| Formula | Symmetry | Case | Theory | Cell volume per atom [Å^3/atom] | experimental value |
|---|---|---|---|---|---|
| BaGaSi | P-6m2 | - | PET-OMAD-S (machine-learned potential) | 25.8 | - |
| Sb4Se3 | R-3m | - | optPBE-vdW | 29.8 | - |
| AgAlO₂ (silver aluminate) | I-42d | - | PET-OMAD-S (machine-learned potential) | 12.6 | AgAlO2 (P63/mmc): volume = 11.09 Å³/atom (diffraction) |
| ZrPd8 | I4/mmm | - | DFT-r2SCAN | 15.4 | - |
| FrPtCl₆ | R-3m | - | r²SCAN-L | 29.8 | - |
| Cu₃P (copper(I) phosphide) | Pm-3m | - | DFT (LDA) | 19.5 | Cu3P (P63cm): volume = 12.48 Å³/atom (diffraction) |
| SrSnH₆ | Fm-3m | - | SevenNet-0 (machine-learned potential) | 18.1 | - |
| ordered Sn₀.₅Si₀.₅O₂ | Cmmm | biaxially strained by -3% in the (001) plane | DFT-r2SCAN | 9.5 | - |
| PtRh₄Ti₅ | P4/mmm | - | DFT-r2SCAN | 15.0 | - |
| ScInGaN₃ | P3m1 | - | TM | 11.2 | - |
| BaYF₅ | P4/mmm | biaxially strained by -0.75% in the (001) plane | DFT-PBEsol | 13.7 | - |
| YRh2GeAs | I4mm | - | SG4 | 17.0 | - |
| Cd₂Ag₃ | Immm | - | DFT-PBEsol | 17.8 | - |
| ordered Sn₀.₃₇₅Ge₀.₂₅Si₀.₃₇₅ | P3m1 | at 1 GPa | DFT-PBEsol | 25.3 | - |
| CrB-type tungsten monoboride | - | uniaxial [010] strain of +1.2% | HISS | 10.2 | unstrained WB (I41/amd): volume = 10.27 Å³/atom (diffraction) |
| MnBeZn₂O₄ | I-42m | uniaxial [110] strain of -1.6% | DFT-PBEsol | 10.4 | - |
| Sc₅InN₆ | Pmmm | - | DFT-PBEsol | 11.4 | - |
| Li5Pt | P4/mmm | - | DFT-PBEsol | 16.3 | - |
| SrAl | Pm-3m | - | TM | 29.4 | - |
| LiScSn2O6 | R3 | +1.2% uniaxial strain along [0001] | r²SCAN+rVV10 | 11.4 | - |
| K₂AgSb | Cmcm | uniaxial [100] strain of -2.25% | r²SCAN+SOC | 33.7 | unstrained K2AgSb (C2221): volume = 33.97 Å³/atom (diffraction) |
| MgHfIrIn | F-43m | - | DFT-PBEsol | 17.4 | - |
| HfIrGe₂ | P4/nmm | - | DFT-r2SCAN | 17.0 | - |
| Mg3NSb | Pm-3m | at 2 GPa | DFT-HSE06 | 16.0 | - |
| GeS | P213 | - | BLYP | 26.4 | GeS (Pnma): volume = 20.54 Å³/atom (diffraction) |
| Pt₅Ga | P-1 | - | DFT-PBEsol | 14.9 | - |
| In₂Al₂N₃Sb | Pm | biaxially strained by -1.5% in the (100) plane | DFT-PBEsol | 16.2 | - |
| Hg₇S₂Se₂Te₃ | C2/m | - | DFT-PBEsol | 24.0 | - |
| ordered Mg₀.₂₅Zn₀.₇₅ZrRh | I4mm | uniaxial [001] strain of -1.6% | r²SCAN+rVV10 | 16.4 | - |
| CaBe₂P₂ | P-3m1 | - | DFT-r2SCAN | 16.1 | - |
| HfZrN₂Se | C2/m | - | PET-OMat-S (machine-learned potential) | 15.3 | - |
| ScGaTe₃ | Cmc2₁ | - | PET-OMat-S+D3(BJ) (machine-learned potential) | 30.0 | - |